When O8Si2TiZr (Immm) is calculated with r2SCAN, the V/N is 9.7 Å³/atom.
We ran r2SCAN+SOC on C2NbSiTa2 (I4mm) (remark: doubtful: it includes the strain energy of another functional's geometry) and found that its formation enthalpy is -0.38 eV per atom.
We ran PBEsol on Cd2Hg2STe3 (P3m1) and found that its formation enthalpy is -0.26 eV per atom.
We ran HSE06 on WCo2B4 (tungsten cobalt boride) (Immm) (remark: without LO-TO splitting) and found that its top zone-centre optical mode is 845 cm-1.
We ran HSE06 on TaNb2Mo5 (I4/mmm) and found that its bulk modulus B is 253 GPa.
We ran r2SCAN+rVV10 on CoNiHg2 intermetallic (P4/mmm) (remark: not the ground state) and found that its net spin moment is 0.44 μ_B/atom.
We ran PBEsol on MgZn2In2O6 (magnesium zinc indium oxide) (R3m) (+1% (11-20) biaxial strain) and found that its V/N is 12.8 Å³/atom.
When TiNb2Si2 (titanium niobium silicide) (P4/mbm) is calculated with r2SCAN, the bulk resistivity at room temperature is 27.9 micro-ohm cm.
We ran HSE06 on MgSe2Te2Zn3 (P3m1) (2 GPa) and found that its calculated smallest valence-to-conduction band gap at the same k-point is 1.781 eV.
We ran r2SCAN on ZnTiO3 (zinc metatitanate) (Pnma) (same cell size and shape as ZnZrO3) (remark: without LO-TO splitting) and found that its top zone-centre optical mode is 689 cm-1.
When IrCu intermetallic (P4mm) is calculated with r2SCAN, the mean density of states in a window of roughly ±0.2 eV centred on EF is 0.905 states/eV per atom, the Drude ħω_p (rms average over x, y and z) is 5.193 eV, the basal-plane Drude plasma energy ħω_p is 5.654 eV, the Drude ħω_p (c-axis component) is 4.120 eV, the (ρλ)_avg over directions is 8.891 10⁻¹⁶ Ω m² and the basal-plane resistivity scaling figure of merit (ρ0λ) is 7.361 10⁻¹⁶ Ω m².
We ran TASK on LuO8PSbY (I-4m2) and found that its calculated smallest valence-to-conduction band gap at the same k-point is 4.378 eV.
We ran HSE06+D3(BJ) on HgGaBr4 (mercury gallium bromide) (P-1) and found that its formation enthalpy is -0.99 eV per atom.
We ran rMGGAC on RhPt5 intermetallic (Cmmm) (+3% (010) biaxial strain) and found that its mean density of states in a window of roughly ±0.2 eV centred on EF is 1.725 states/eV per atom.
We ran PBEsol on InSnBi intermetallic (F-43m) and found that its crystallographic density Dx is 7.803 g/cm³, its average nearest-neighbor distance ⟨dNN⟩ is 3.127 angstrom, its a is 7.222 angstrom and its mean In-site bond distance (CN = 8) is 3.127 angstrom.
When Mn4AlC (manganese aluminum carbide) (I422) is calculated with r2SCAN (remark: without LO-TO splitting), the top zone-centre optical mode is 650 cm-1.
When F2N2Zn (C2/m) (0.5 GPa) is calculated with r2SCANh, the calculated smallest valence-to-conduction band gap at the same k-point is 6.681 eV.
We ran r2SCAN on BeZnGe2N4 (I-4) (at 1.5 GPa) and found that its wavenumber of the lowest-lying optical phonon at the Brillouin zone centre (negative if imaginary) is 203.4 cm-1, its average ε∞ is 5.270, its directionally averaged long-wavelength refractive index is 2.296 and its linear birefringence (e-ray index minus o-ray index) is 0.029.
When GaInSTe2 (Cc) is calculated with r2SCAN+D4, the calculated band gap is 1.75 eV.
We ran rev-vdW-DF2 on Sb2Se2Te (R-3m) (-3% uniaxial strain along [0001]) (remark: doubtful: the gap is so narrow that the bands may be crossed or inverted) and found that its calculated band gap is 0.07 eV.
We ran HSE06+D3 on C5N4 (R3c) and found that its a is 8.983 angstrom, its cell parameter along the c axis is 11.58 angstrom, its crystallographic density Dx is 1.429 g/cm³, its average nearest-neighbor distance ⟨dNN⟩ is 1.184 angstrom, its shortest C–neighbor distance in the first coordination shell is 1.147 angstrom and its d_max from C to its first coordination shell is 1.478 angstrom. In the lab, C5N4 (R3c) shows a = 9.062, c = 11.625 Å.
When beta-cristobalite SiO2 (I-42d) (+4.5% biaxial strain in the (100) plane, other dimensions held) is calculated with OFR2, the calculated smallest valence-to-conduction band gap at the same k-point is 5.456 eV. Experimentally, unstrained SiO2 (P42/mnm) has an optical gap of 8.75 eV (single crystal, 290 K, optical absorption threshold).
When SrYLiSe3 (strontium yttrium lithium selenide) (Cmcm) is calculated with PET-MAD-S 1.6 (machine-learned potential), the wavenumber of the lowest-lying optical phonon at the Brillouin zone centre (negative if imaginary) is 45.15 cm-1.
When BeCdO2 (beryllium cadmium oxide) (I-42d) (uniaxially strained by +2% along [100]) is calculated with DD-PBE0, the calculated band gap is 3.22 eV.
When CaAuZn3 intermetallic (I4mm) is calculated with PBEsol, the mean density of states in a window of roughly ±0.2 eV centred on EF is 0.452 states/eV per atom, the Drude ħω_p (rms average over x, y and z) is 6.587 eV, the basal-plane Drude plasma energy ħω_p is 6.824 eV, the Drude ħω_p (c-axis component) is 6.085 eV, the (ρλ)_avg over directions is 9.893 10⁻¹⁶ Ω m² and the basal-plane resistivity scaling figure of merit (ρ0λ) is 8.958 10⁻¹⁶ Ω m².
When PtAuAg2 (P-6m2) is calculated with SevenNet-0 (machine-learned potential), the bulk modulus B is 133 GPa.
When Au3In intermetallic (Pm-3m) is calculated with sX-LDA, the V/N is 18.2 Å³/atom. Experimentally, Au3In (Pmmn) has a volume of 17.98 Å³/atom (diffraction).
We ran PBEsol on Br2HfI4Tl2 (C2/m) and found that its electron effective mass m* is 0.95 m0.
When Ba2Ga2NbO10Ta (P-1) (+1.2% (001) biaxial strain) is calculated with PBEsol, the calculated smallest valence-to-conduction band gap at the same k-point is 3.218 eV.
We ran LDA on Ni2CuAl (I4/mmm) (-0.5% biaxial strain in the (001) plane) and found that its calculated band gap is 0.00 eV.
We ran r2SCAN on wurtzite CdS (P63mc) (+1.5% biaxial strain in the (11-20) plane) and found that its calculated band gap is 1.49 eV. Experimentally, unstrained CdS (P63mc) has a band gap of 2.42 eV.
When cubic tin dioxide (Pa-3) ([110]–[001] shear strain: +1.5%) is calculated with HSE06 (remark: without LO-TO splitting), the top zone-centre optical mode is 671 cm-1. As measured, unstrained SnO2 (rutile, P42/mnm) has a highest zone-centre phonon of 779.5 cm⁻¹ (powder, 80 K, Raman spectroscopy).